Relaxed structures from a DFT study of interstitial Zn in InAs (F-43m)

They can include metastable forms, forms that only their symmetry keeps from distorting, and reference structures, such as a clean host or a free molecule. Many lattices were held, and may come from another functional.

A supercell with the defect (32 As, 32 In and 1 Zn atoms, charge +2), relaxed in r2SCAN:
65
Lattice="0 12.2627 0 -12.2627 0 0 0 0 12.2627" pbc="T T T"
In -6.008 0.001 0
In -0.12 -0.001 0.001
In -3.066 3.069 0.001
In -9.196 3.188 0
In -6.128 6.131 0.001
In -0.005 6.131 0.002
In -9.198 9.077 0.002
In -3.066 9.192 0.002
As -10.698 1.505 1.501
As -1.534 4.601 1.523
As -4.596 7.663 1.523
As -7.691 10.761 1.502
As -4.578 1.556 1.555
As -7.64 4.619 1.555
As -10.751 7.646 1.554
As -1.55 10.709 1.554
In -3.066 -0.001 3.071
In -6.122 3.075 3.077
In -0.039 3.104 3.106
In -9.198 6.131 3.071
In -3.067 6.13 3.075
In -6.093 9.158 3.106
In -0.011 9.186 3.077
In -9.198 12.261 3.186
As -1.533 1.523 4.599
As -7.642 1.555 4.617
As -10.719 4.602 4.6
As -4.595 4.602 4.602
As -7.674 7.664 4.599
As -1.536 7.661 4.602
As -10.751 10.709 4.617
As -4.595 10.741 4.6
In -6.128 -0.001 6.132
In -0.005 -0.001 6.132
In -9.198 3.069 6.132
In -3.066 3.073 6.132
In -6.124 6.131 6.132
In -0.009 6.13 6.133
In -9.199 9.192 6.132
In -3.067 9.188 6.133
As -10.752 1.557 7.644
As -7.641 10.708 7.644
As -4.595 1.523 7.661
As -7.674 4.602 7.661
As -1.536 4.603 7.661
As -10.719 7.663 7.662
As -4.595 7.662 7.661
As -1.534 10.741 7.662
In -9.197 0.001 9.074
In -3.066 -0.001 9.194
In -6.088 3.109 9.154
In -0.012 3.075 9.189
In -9.198 6.131 9.194
In -3.066 6.132 9.191
In -6.123 9.186 9.189
In -0.04 9.158 9.159
As -1.551 1.555 10.708
As -10.752 4.619 10.707
As -4.595 4.603 10.74
As -7.642 7.646 10.708
As -1.533 7.664 10.74
As -4.578 10.708 10.707
As -7.689 1.508 10.754
As -10.699 10.761 10.757
Zn -9.187 0.007 12.253

A supercell with the defect (108 As, 108 In and 1 Zn atoms, charge +2), relaxed in r2SCAN:
217
Lattice="0 18.3941 0 -18.3941 0 0 0 0 18.3941" pbc="T T T"
In -12.129 -0.001 0.001
In -6.131 0.001 -0.001
In -0.137 0 0
In -3.092 3.075 0.001
In -15.33 3.2 0.001
In -6.13 6.139 -0.002
In -0.007 6.158 0.001
In -15.328 9.198 -0.001
In -9.189 9.199 -0.002
In -3.072 9.196 0
In -12.253 12.236 0.001
In -0.008 12.235 -0.001
In -6.132 12.257 0
In -15.329 15.192 0
In -9.171 15.322 0.001
In -3.094 15.32 -0.001
Zn -15.339 18.384 0.01
As -16.832 1.503 1.504
As -4.607 1.535 1.535
As -7.657 4.607 1.536
As -1.531 4.598 1.516
As -16.863 7.673 1.534
As -10.721 7.671 1.536
As -4.597 7.663 1.534
As -13.793 10.722 1.535
As -7.666 10.731 1.534
As -1.541 10.723 1.538
As -10.731 13.797 1.516
As -4.606 13.787 1.538
As -13.825 16.89 1.504
As -7.656 16.86 1.534
As -10.698 1.559 1.556
As -13.769 4.63 1.556
As -16.888 13.764 1.559
As -1.565 16.835 1.559
In -9.171 -0.001 3.072
In -3.094 0.001 3.074
In -12.249 3.079 3.078
In -6.133 3.072 3.071
In -0.045 3.106 3.111
In -9.191 6.138 3.067
In -3.067 6.132 3.07
In -15.329 6.158 3.072
In -12.257 9.195 3.071
In -6.131 9.197 3.068
In -0.006 9.198 3.072
In -15.327 12.235 3.074
In -9.196 12.262 3.07
In -3.072 12.256 3.069
In -12.222 15.283 3.111
In -6.131 15.323 3.072
In -0.016 15.313 3.081
In -15.329 0 3.202
As -7.659 1.537 4.606
As -1.535 1.514 4.6
As -13.77 1.558 4.63
As -16.845 4.598 4.597
As -10.722 4.607 4.604
As -4.597 4.599 4.599
As -13.791 7.67 4.606
As -7.663 7.666 4.601
As -1.534 7.662 4.6
As -16.867 10.723 4.607
As -10.73 10.731 4.599
As -4.601 10.727 4.602
As -13.814 13.794 4.6
As -7.667 13.794 4.6
As -1.543 13.786 4.608
As -16.888 16.835 4.63
As -10.731 16.878 4.597
As -4.606 16.856 4.607
In -6.132 0 6.138
In -9.191 3.071 6.135
In -3.068 3.071 6.134
In -12.258 6.137 6.135
In -6.13 6.135 6.133
In -0.004 6.132 6.132
In -15.328 9.196 6.138
In -9.194 9.198 6.133
In -3.068 9.196 6.134
In -12.257 12.26 6.134
In -6.132 12.26 6.134
In -0.003 12.256 6.138
In -9.196 15.324 6.132
In -3.072 15.325 6.138
In -12.253 -0.002 6.158
In -0.008 0.001 6.159
In -15.33 3.075 6.158
In -15.327 15.32 6.159
As -16.863 1.535 7.672
As -10.722 1.538 7.669
As -4.598 1.533 7.664
As -13.79 4.607 7.669
As -7.662 4.601 7.665
As -1.533 4.599 7.663
As -16.863 7.663 7.663
As -10.727 7.666 7.665
As -4.599 7.664 7.665
As -13.795 10.73 7.664
As -7.664 10.729 7.665
As -1.536 10.727 7.667
As -16.867 13.787 7.671
As -10.73 13.795 7.663
As -4.601 13.792 7.667
As -13.793 16.859 7.672
As -7.666 16.86 7.663
As -1.541 16.856 7.671
In -15.328 0.001 9.196
In -9.189 0.002 9.195
In -3.072 0 9.198
In -12.257 3.072 9.195
In -6.131 3.07 9.197
In -0.005 3.072 9.199
In -15.327 6.139 9.195
In -9.193 6.135 9.196
In -3.067 6.135 9.196
In -12.259 9.198 9.197
In -6.13 9.198 9.196
In -0.003 9.197 9.197
In -15.328 12.257 9.198
In -9.194 12.261 9.196
In -3.068 12.26 9.198
In -12.257 15.324 9.199
In -6.131 15.326 9.197
In -0.006 15.323 9.197
As -13.793 1.535 10.721
As -7.665 1.535 10.731
As -1.54 1.537 10.724
As -16.864 4.607 10.723
As -10.728 4.6 10.729
As -4.6 4.601 10.728
As -13.794 7.663 10.731
As -7.663 7.665 10.729
As -1.535 7.666 10.729
As -16.863 10.731 10.731
As -10.727 10.729 10.728
As -4.599 10.729 10.73
As -13.791 13.788 10.724
As -7.663 13.794 10.729
As -1.534 13.794 10.732
As -16.863 16.86 10.721
As -10.721 16.858 10.723
As -4.597 16.86 10.731
In -12.253 0.004 12.235
In -0.007 -0.001 12.236
In -15.325 3.076 12.235
In -15.329 15.322 12.236
In -6.13 0.002 12.255
In -9.195 3.073 12.26
In -3.07 3.071 12.257
In -12.255 6.134 12.26
In -6.131 6.135 12.259
In -0.001 6.138 12.257
In -15.327 9.199 12.255
In -9.193 9.198 12.259
In -3.067 9.198 12.259
In -12.258 12.259 12.257
In -6.13 12.261 12.259
In -0.004 12.262 12.262
In -9.191 15.327 12.257
In -3.067 15.324 12.262
As -10.73 1.519 13.796
As -4.604 1.538 13.787
As -16.885 1.559 13.764
As -13.81 4.598 13.796
As -7.664 4.6 13.794
As -1.539 4.607 13.787
As -16.864 7.671 13.787
As -10.728 7.665 13.794
As -4.6 7.666 13.793
As -13.79 10.725 13.787
As -7.662 10.729 13.793
As -1.533 10.731 13.795
As -16.845 13.797 13.796
As -10.722 13.79 13.787
As -4.597 13.795 13.795
As -13.769 16.838 13.764
As -7.657 16.858 13.787
As -1.531 16.878 13.796
In -15.33 -0.001 15.195
In -9.169 0.004 15.318
In -3.092 -0.002 15.319
In -12.225 3.104 15.291
In -6.129 3.072 15.322
In -0.013 3.079 15.315
In -9.195 6.134 15.321
In -3.07 6.137 15.324
In -15.325 6.159 15.318
In -12.257 9.199 15.322
In -6.131 9.198 15.325
In -0.005 9.195 15.322
In -15.33 12.236 15.319
In -9.191 12.259 15.324
In -3.068 12.26 15.323
In -12.249 15.316 15.315
In -6.133 15.324 15.322
In -0.045 15.283 15.288
As -1.564 1.558 16.836
As -16.885 4.63 16.835
As -13.77 13.764 16.836
As -10.698 16.838 16.835
As -13.831 1.498 16.896
As -7.655 1.535 16.859
As -10.73 4.598 16.875
As -4.604 4.607 16.856
As -13.793 7.673 16.859
As -7.665 7.663 16.859
As -1.54 7.67 16.857
As -16.863 10.722 16.859
As -10.722 10.725 16.856
As -4.598 10.73 16.861
As -7.659 13.788 16.857
As -1.535 13.794 16.88
As -16.832 16.89 16.891
As -4.607 16.859 16.859
In -9.169 3.076 18.391
In -12.253 6.159 18.391

A supercell with the defect (32 As, 32 In and 1 Zn atoms, charge +2), relaxed in HSE06 with r2SCAN's correction to the forces for the k-mesh:
65
Lattice="0 12.2189 0 -12.2189 0 0 0 0 12.2189" pbc="T T T"
In -5.991 0.001 -0.001
In -0.118 -0.001 0.001
In -3.055 3.057 0.001
In -9.162 3.173 -0.001
In -6.107 6.109 0.001
In -0.004 6.109 0.001
In -9.165 9.046 0.001
In -3.056 9.16 0.001
As -10.668 1.506 1.504
As -4.564 1.55 1.548
As -7.614 4.601 1.548
As -1.53 4.586 1.516
As -10.712 7.619 1.548
As -4.578 7.634 1.516
As -7.657 10.714 1.505
As -1.545 10.671 1.548
In -3.056 -0.001 3.058
In -6.1 3.064 3.066
In -0.047 3.102 3.102
In -9.165 6.109 3.058
In -3.055 6.109 3.064
In -6.062 9.117 3.103
In -0.011 9.153 3.065
In -9.165 12.217 3.173
As -7.615 1.549 4.599
As -1.529 1.517 4.584
As -10.679 4.586 4.585
As -4.578 4.586 4.585
As -7.648 7.635 4.584
As -1.53 7.634 4.585
As -10.712 10.671 4.6
As -4.578 10.704 4.585
In -6.108 -0.001 6.11
In -0.004 0 6.11
In -9.165 3.057 6.11
In -3.054 3.062 6.109
In -6.102 6.11 6.109
In -0.009 6.109 6.11
In -9.165 9.161 6.111
In -3.055 9.156 6.11
As -10.713 1.55 7.619
As -4.577 1.517 7.632
As -7.647 4.587 7.632
As -1.53 4.587 7.633
As -10.68 7.634 7.633
As -4.578 7.635 7.632
As -7.615 10.671 7.619
As -1.53 10.704 7.633
In -9.163 0.002 9.046
In -6.058 3.106 9.114
In -0.047 9.117 9.118
In -3.055 -0.001 9.162
In -0.012 3.065 9.155
In -9.164 6.109 9.162
In -3.054 6.111 9.157
In -6.1 9.152 9.155
As -7.653 1.511 10.708
As -1.545 1.549 10.67
As -10.712 4.601 10.67
As -4.576 4.588 10.702
As -7.615 7.619 10.67
As -1.529 7.635 10.703
As -10.668 10.714 10.712
As -4.564 10.67 10.67
Zn -9.158 0.003 12.215

A supercell with the defect (32 As, 32 In and 1 Zn atoms, charge +2), relaxed in PBEsol with r2SCAN's correction to the forces for the k-mesh:
65
Lattice="0 12.2452 0 -12.2452 0 0 0 0 12.2452" pbc="T T T"
Zn -9.184 -0.001 0
In -6.008 0.001 0
In -0.114 -0.001 0.001
In -3.061 3.062 0
In -9.184 3.177 0
In -6.121 6.123 0
In -0.002 6.122 0
In -9.184 9.071 0.001
In -3.062 9.183 0.001
As -10.687 1.508 1.504
As -1.532 4.595 1.518
As -4.588 7.651 1.518
As -7.675 10.741 1.505
As -4.574 1.555 1.552
As -7.628 4.61 1.552
As -10.737 7.637 1.552
As -1.546 10.692 1.553
In -3.062 -0.001 3.061
In -6.11 3.073 3.074
In -0.042 3.102 3.105
In -9.185 6.121 3.061
In -3.062 6.122 3.069
In -6.081 9.141 3.104
In -0.012 9.17 3.075
In -9.184 0 3.175
As -1.533 1.518 4.594
As -7.63 1.555 4.608
As -10.702 4.596 4.594
As -4.586 4.597 4.597
As -1.536 7.648 4.598
As -7.666 7.651 4.594
As -10.736 10.693 4.608
As -4.588 10.727 4.594
In -6.122 0 6.122
In 0 0 6.123
In -9.183 3.064 6.124
In -3.061 3.067 6.123
In -6.116 6.123 6.123
In -0.007 6.122 6.124
In -9.185 9.183 6.123
In -3.061 9.179 6.124
As -4.588 1.517 7.65
As -10.736 1.556 7.635
As -1.535 4.597 7.648
As -10.702 7.651 7.65
As -4.586 7.65 7.648
As -7.63 10.693 7.634
As -1.531 10.728 7.65
As -7.664 4.597 7.651
In -9.184 0 9.069
In -6.079 3.104 9.141
In -0.042 9.141 9.143
In -3.06 -0.001 9.184
In -0.012 3.073 9.173
In -9.184 6.124 9.184
In -3.061 6.123 9.177
In -6.111 9.172 9.172
As -7.679 1.506 10.739
As -1.546 1.554 10.692
As -10.736 4.611 10.691
As -4.588 4.596 10.727
As -7.63 7.638 10.692
As -1.533 7.652 10.727
As -10.688 10.741 10.738
As -4.574 10.693 10.691
